Simulation summary

| compound | space group | case | experimental value | theory | remark | E_f [eV/atom] |
|---|---|---|---|---|---|---|
| MgLuAu₂Zn₂ | P3̄m1, No. 164 | - | - | SevenNet-l3i5 (machine-learned potential) | - | -0.55 |
| A15 Mo3Si | Pm-3n | - | formation enthalpy -116.4 kJ/mol, or -0.3016 eV/atom (298 K, Knudsen effusion) | PET-OMat-S (machine-learned potential) | - | -0.33 |
| BaGa₃Ge | I4mm, No. 107 | - | - | r²SCAN | - | -0.46 |
| TiRh₄Cd₂Al | P4/mmm, No. 123 | - | - | GGA-PBEsol | - | -0.54 |
| ScAlTe₃ | Imm2, No. 44 | superlattice, 1/1 stacking | - | MS1 | - | -0.72 |
| LaPdGa₂Ge | Imm2, No. 44 | - | - | vdW-DF-C09 | doubtful: it includes the strain energy of another functional's geometry | -0.74 |
| CsRbCd2SbBi | Pmm2 | 1 + 1 superlattice | - | GGA-PBEsol | - | -0.36 |
| CoSi₂ | I4/mcm, No. 140 | - | CoSi2 (Fm-3m): formation enthalpy -103 kJ/mol | r²SCAN | - | -0.22 |
| MgSnN₂ | Cm, No. 8 | - | - | PET-OMAD-S+D3(BJ) (machine-learned potential) | - | -0.50 |
| 6R-TaS₂ | - | - | TaS2 (phase not stated): formation enthalpy -354 kJ/mol (298.15 K) | DFT-LDA | - | -1.23 |
| A15 V3Pt | Pm-3n | - | - | GAM | - | -0.28 |
| AuIn | P6₃/mmc, No. 194 | - | AuIn (phase not stated): formation enthalpy -10.8 kcal/mol, or -0.234 eV/atom (298.15 K) | RPA@r2SCAN | - | -0.22 |
| HfZrSe2Te2 | P-3m1 | 2 + 2 superlattice | - | BEEF-vdW | - | -1.08 |
| SrAuP | I-4m2 | - | - | SevenNet-l3i5 (machine-learned potential) | - | -0.85 |
| SrCaAu₂Bi₂ | P3m1, No. 156 | superlattice, 1/1 stacking | - | OFR2 | doubtful: it includes the strain energy of another functional's geometry | -0.73 |
| TiPd₂Al | P6₃/mmc, No. 194 | - | - | MS-PBEl | doubtful: it includes the strain energy of another functional's geometry | -0.78 |
| chalcopyrite ZnGeAs₂ | - | - | formation enthalpy -73.2 kJ/mol | SCAN | doubtful: it includes the strain energy of another functional's geometry | -0.19 |
| VMoB3 | Amm2 | 1 + 1 superlattice | - | SOGGA | - | -0.70 |
| LaLuV2O8 | I-4m2 | 1 + 1 superlattice | - | SCAN+rVV10 | doubtful: it includes the strain energy of another functional's geometry | -3.33 |
| CoInSn | P4/mbm, No. 127 | superlattice, 1/1 stacking | - | r²SCAN | - | 0.07 |
| HfTiO | P2/m, No. 10 | superlattice, 1/1 stacking | - | SevenNet-0 (machine-learned potential) | - | -1.89 |
| Cr₄BC | P4/nbm, No. 125 | superlattice, 1/1 stacking | - | SevenNet-0 (machine-learned potential) | - | -0.31 |
| MgCdZnHgSe₄ | Pmm2, No. 25 | superlattice, 1/1 stacking | - | DFT-LDA | doubtful: it includes the strain energy of another functional's geometry | -0.63 |
| Sr₂Cu₂AlGaN₂ | P2₁/m, No. 11 | superlattice, 2/2 stacking | - | mBEEF | doubtful: it includes the strain energy of another functional's geometry | -0.55 |